Simulation summary

We ran r2SCAN+rVV10 on the reaction N-AlEt2* + H → N-AlEt* + C2H6 (ligand's removal by a hydrogen atom; following N-H* + AlEt3 → N-AlEt2* + C2H6; the grafted Al is bonded to one N and one NH2 of the surface) on AlN(101̄0) with adsorbed NH₂ (one per top Al) and H (one per top N) (0.93 nm² simulation cell) (remark: not checked against measurements) and found that its E_a (relative to the adsorbed state) is 0.64 eV, its transition state energy with respect to the isolated reactants is 0.46 eV, its reverse reaction barrier relative to the adsorbed product state is 2.10 eV and its overall energy barrier including desorption (largest rise from any state to a later one) is 0.64 eV.

Measurements on NbSi2 (P6422) find a formation enthalpy of -161 kJ/mol (give or take 0.017, at 298 K). When hexagonal NbSi₂ is calculated with rev-vdW-DF2, the ΔE_f is -0.52 eV/atom.

When wurtzite GaN doped with Hf (6.25% of cation sites), charge-compensated by cation vacancies (2.08% of cation sites) (0 GPa, one Ga₄₄Hf₃N₄₈ quasirandom supercell, lowest of the unconstrained ferroelectric switching paths found, 48 formula units) is calculated with r2SCAN+rVV10 (remark: not checked against measurements), the energy barrier for polarization reversal is 105.5 meV per formula unit.

When the formation of Ta((CH₃)₃CNH)(N(CH₃)₂)3(NH₂) from Ta((CH₃)₃CN)(N(CH₃)₂)3 and NH₃ in the gas phase is calculated with ωB97M-V//ωB97X-D3(BJ) (remark: not checked against measurements), the ΔH of reaction at 298 K is -48.1 kJ mol⁻¹, the molar Gibbs energy change on reaction at 100 °C and a pressure of 1 bar is 10.8 kJ mol⁻¹, the molar Gibbs energy change on reaction at 200 °C and a pressure of 1 bar is 25.9 kJ mol⁻¹, the molar Gibbs energy change on reaction at 300 °C and a pressure of 1 bar is 40.7 kJ mol⁻¹ and the molar Gibbs energy change on reaction at 400 °C and a pressure of 1 bar is 55.2 kJ mol⁻¹.